Pb$_2$MgSnTe$_4$ (R-3m) by PBEsol => lowest optical phonon at the zone centre (negative if imaginary) 40.16 cm⁻¹
La$_3$AlO (Pm-3m), +3.38% shear strain between [110] and [001] by PBEsol => lowest optical phonon at the zone centre (negative if imaginary) 87.15 cm⁻¹
AgNi$_5$ (Pmmm) by optB88-vdW => density of states within about 0.2 eV of the Fermi level 1.553 states/eV per atom, spin polarisation near the Fermi level -76.57 %, largest spin moment on one atom 0.620 μB
Cu3N (Pm-3m), -1.5% uniaxial strain along [111] by MACE-MPA-0 (machine-learned potential) (remark: without LO-TO splitting) => highest zone-center phonon frequency 596 cm-1; vs lab value: Cu3N (cubic anti-ReO3, Pm-3m): highest zone-centre phonon = 629.1 cm⁻¹ (film, FTIR reflectivity and transmissivity)
NaSbO$_2$ (C2/c) by LAK (remark: doubtful: it includes the strain energy of another functional's geometry) => formation energy -1.73 eV/atom
SrCaNBr (R-3m) by revTPSS => volume 22.5 Å³/atom
Cd$_3$ZnSeTe$_3$ (R3m), -2.25% biaxial strain in the (10-10) plane by r2SCAN+D3(BJ)-ATM => calculated smallest direct gap 0.880 eV
HgHfCl$_6$ (R-3) by PET-OMat-S (machine-learned potential) => formation energy -1.52 eV/atom
La$_2$PtAg (P4/mmm), on the lattice of Y2PtAg by TM => density of states within about 0.2 eV of the Fermi level 0.941 states/eV per atom, mean Fermi velocity 4.387 10⁵ m/s
MgSbSe2I (C2/m), -0.8% uniaxial strain along [100] by r2SCAN => longest distance from I to its first shell of neighbours 2.844 Å, mean transverse strain 0.167 %
HgZnCdSe3 (Cc) by HSE06 => lattice constant a 7.340 Å, lattice constant b 12.76 Å, lattice constant c 7.331 Å, density 6.303 g/cm³, mean distance to the nearest neighbour 2.536 Å, β of the conventional cell 109.2 °
SrSn4Se2S3 (Immm) by GW (G₀W₀@HSE06) => calculated band gap 0.45 eV
Hf$_4$Cr (I4/m) by vdW-DF3-opt1 => volume 19.2 Å³/atom
LaSnP$_2$ (P4/mmm) by r2SCAN (remark: doubtful) => density of states within about 0.4 eV of the Fermi level 0.345 states/eV per atom
Mg$_2$Pd$_3$Sb (P-3m1) by r2SCAN => resistivity from phonons at 300 K (in the basal plane) 17.79 μΩ cm, resistivity from phonons at 300 K (along c) 16.81 μΩ cm, electron-phonon coupling constant λ 0.481, electrons' mean free path at 300 K 7.688 nm
TaCu2 (Immm) by PBEsol => density of states within about 0.2 eV of the Fermi level 0.383 states/eV per atom, mean Fermi velocity 4.697 10⁵ m/s, Drude plasma energy (mean over directions) 4.934 eV, resistivity times mean free path, ρλ (mean over directions) 13.99 10⁻¹⁶ Ω m²
Ca$_2$WO$_5$ (C2/m), on the lattice of Sr2WO5 by HSE06 => highest zone-centre vibration of the computed cell 925.3 cm⁻¹
ScIr2Al3 (P6/mmm), on the lattice of YIr2Al3 by PBEsol => calculated band gap 0.00 eV
Al$_5$BN$_6$ (P31m) by GLLB-SC => calculated smallest direct gap 6.907 eV
Mn$_2$NiMoO$_6$ (R3) by PBEsol => density 6.169 g/cm³, mean distance to the nearest neighbour 1.936 Å, lattice constant a 4.851 Å, lattice constant c 14.29 Å, mean distance from the Ni site to its 6 nearest neighbours 2.031 Å
Cd$_2$Hg$_2$SSe$_3$ (P3m1) by Stillinger-Weber (force field) (remark: without LO-TO splitting) => highest zone-center phonon frequency 353 cm-1
GaAl$_3$N$_4$ (P-43m), -0.75% biaxial strain in the (001) plane by PBEsol => lowest optical phonon at the zone centre (negative if imaginary) 242.4 cm⁻¹, mean lattice thermal conductivity at 300 K 122.7 W/(m K), lattice thermal conductivity across the c axis at 300 K 120.7 W/(m K), lattice thermal conductivity along the c axis at 300 K 126.7 W/(m K), mean lattice thermal conductivity at 300 K with a single isotope of each element 128.9 W/(m K)
V2MoSi (Ama2) by HSEsol (remark: doubtful: the average over energy may be far from the value at the Fermi level itself, and can even change the other way) => density of states within about 0.2 eV of the Fermi level 0.327 states/eV per atom
LiLa$_2$AuO$_2$Te$_2$ (P-4m2), +1.5% biaxial strain in the (001) plane, other dimensions held by HISS => calculated smallest direct gap 2.463 eV, energy relative to the unstrained cell 5.205 meV/atom, mean in-plane stress, positive in tension 2.484 GPa